Task: estimate the DFT-PBE result for alpha-sodium hydroxide (Cmcm) (under uniaxial strain of -4.5% in the [010] direction).
Answer: lattice parameter along the a axis 3.451 Å, c-axis lattice parameter 3.431 Å, theoretical density 2.049 g cm⁻³, ⟨d_NN⟩ 1.417 Å, min. Na–1NN distance 2.304 Å and maximum first-shell Na–neighbour separation r_max 2.454 Å
As measured, NaOH (alpha, orthorhombic, Cmcm) has a = 3.404 Å (300 K, Cmcm setting, synchrotron powder X-ray diffraction, on the paper's own axes). As measured, unstrained NaOH (Cmcm) has a density of 2.03 g/cm³.

Task: estimate the DFT-r2SCAN result for Y₂Re₄SiGeC₂ (Amm2) (at 12 GPa).
Answer: lattice parameter along the a axis 7.241 Å, b 3.874 Å, c-axis lattice parameter 10.72 Å, theoretical density 11.56 g cm⁻³, ⟨d_NN⟩ 2.176 Å and min. C–1NN distance 1.912 Å

Task: estimate the DFT-PBE result for PrMn₄C₄ (P4₂/n).
Answer: lattice parameter along the a axis 7.072 Å and c-axis lattice parameter 3.640 Å

Task: estimate the DFT-PBEsol result for CuNi₇ (Fm3̄m).
Answer: lattice parameter along the a axis 6.947 Å, theoretical density 9.400 g cm⁻³ and ⟨d_NN⟩ 2.456 Å

Task: estimate the DFT-r2SCAN result for TiWO₅ (I4mm) (at 4 GPa).
Answer: lattice parameter along the a axis 5.126 Å, c-axis lattice parameter 9.023 Å, theoretical density 4.367 g cm⁻³, ⟨d_NN⟩ 1.836 Å, min. Ti–1NN distance 1.844 Å and maximum first-shell Ti–neighbour separation r_max 1.874 Å

Task: estimate the DFT-PBEsol result for scheelite-type lutetium orthovanadate (I4₁/a).
Answer: lattice parameter along the a axis 4.963 Å, c-axis lattice parameter 10.95 Å, theoretical density 7.139 g cm⁻³ and ⟨d_NN⟩ 1.822 Å
In the lab, LuVO4 (zircon type, I41/amd) shows a density of 6.23 g/cm³.

Task: estimate the rev-vdW-DF2 result for SnTiTe₄ (P3̄m1) (at 4.5 GPa).
Answer: lattice parameter along the a axis 3.844 Å, c-axis lattice parameter 12.48 Å, theoretical density 7.041 g cm⁻³, ⟨d_NN⟩ 2.835 Å, min. Te–1NN distance 2.760 Å and maximum first-shell Te–neighbour separation r_max 2.910 Å

Q: What does DFT-PBE give for Na₂PtO₂ (Immm) (under biaxial strain of -1.2% in the (001) plane)?
A: The lattice parameter along the a axis is 3.136 Å, the b is 4.587 Å, the c-axis lattice parameter is 9.669 Å, the theoretical density is 6.520 g cm⁻³, the ⟨d_NN⟩ is 2.166 Å and the min. O–1NN distance is 2.063 Å.
As measured, Na2PtO2 (Immm) has a = 3.119, b = 4.585, c = 9.588 Å (diffraction, on the paper's own axes).

Q: What does DFT-PBE give for Dy₂FeSn₃ (P6₃/mmc)?
A: The lattice parameter along the a axis is 6.045 Å and the c-axis lattice parameter is 8.783 Å.

Q: What does DFT-PBEsol give for FeNiBP (Pm) (at 6 GPa)?
A: The lattice parameter along the a axis is 4.071 Å, the b is 3.204 Å, the c-axis lattice parameter is 5.660 Å, the theoretical density is 7.039 g cm⁻³, the ⟨d_NN⟩ is 2.039 Å and the min. P–1NN distance is 1.964 Å.

Q: What does DFT-PBEsol give for Ga₈P₃NAs₄ (R3m) (under biaxial strain of -0.75% in the (0001) plane)?
A: The lattice parameter along the a axis is 7.623 Å, the c-axis lattice parameter is 18.94 Å, the theoretical density is 5.039 g cm⁻³, the ⟨d_NN⟩ is 2.257 Å, the min. As–1NN distance is 2.368 Å and the maximum first-shell As–neighbour separation r_max is 2.475 Å.

Task: estimate the DFT-r2SCAN result for MgZn₇S₆Se₂ (P3m1) (under biaxial strain of +1.5% in the (0001) plane).
Answer: lattice parameter along the a axis 3.939 Å, c-axis lattice parameter 25.15 Å, theoretical density 4.091 g cm⁻³, ⟨d_NN⟩ 2.363 Å, min. Zn–1NN distance 2.331 Å and maximum first-shell Zn–neighbour separation r_max 2.458 Å